## ZrTa₃Nb₄N₈ [P3m1, no. 156], under 6 GPa pressure
DFT (PBE) results
volume: 10.7 Å³ per atom

## ordered Ge₀.₅Si₂.₅N₄ [Pm, no. 6], under biaxial strain of +3% in the (010) plane
DFT (PBEsol) results
volume: 11.3 Å³ per atom

## ordered Ga₀.₅In₀.₅Sb [P3m1, no. 156]
DFT (PBEsol) results
volume: 31.6 Å³ per atom

## Rb₃NbSe₄ [I-42m, no. 121]
DFT (PBE) results
volume: 46.8 Å³ per atom

## YBiSbO₄Br [I4/mmm, no. 139], under biaxial strain of +1.5% in the (001) plane
DFT (PBEsol) results
volume: 16.6 Å³ per atom

## diamond (C), under 6 GPa pressure
DFT (PBEsol) results
volume: 5.6 Å³ per atom
experiment: C (Fd-3m) at ambient pressure: volume = 5.67 Å³/atom (283 K, diffraction)

## ordered Cd₀.₂₅Mg₀.₇₅Te [Amm2, no. 38]
PET-OMAD-S+D3(BJ) (machine-learned potential) results
volume: 33.7 Å³ per atom

## Ga [I-43d, no. 220]
DFT (PBEsol) results
volume: 17.5 Å³ per atom
experiment: Ga (Cmcm): volume = 18.68 Å³/atom (257 K, diffraction)

## Cd₂ZnS₂Se [I-4m2, no. 119], under biaxial strain of -1% in the (001) plane
PET-OMat-S (machine-learned potential) results
volume: 25.0 Å³ per atom

## CsKH₆GeO₆ [R3, no. 146]
SCAN results
volume: 11.1 Å³ per atom

## CuH₄CoO₄ [P-1, no. 2], uniaxial strain ∥ [100]: -0.8%
rVV10 results
volume: 8.3 Å³ per atom

## zinc-blende CdTe, uniaxial strain ∥ [111]: -1%
WC results
volume: 34.3 Å³ per atom
experiment: unstrained CdTe (F-43m): volume = 34.01 Å³/atom (diffraction)

## Sb₂FeGaO₆ [R3, no. 146]
DFT (PBEsol) results
volume: 12.4 Å³ per atom

## CdZn5S6 [P3m1]
Stillinger-Weber (force field) results
volume: 20.6 Å³ per atom

## LaYN₂ [P-1, no. 2]
DFT (PBE) results
volume: 16.7 Å³ per atom

## WPCl [P-6m2, no. 187], under 2 GPa pressure
PBE+D3(BJ) results
volume: 16.4 Å³ per atom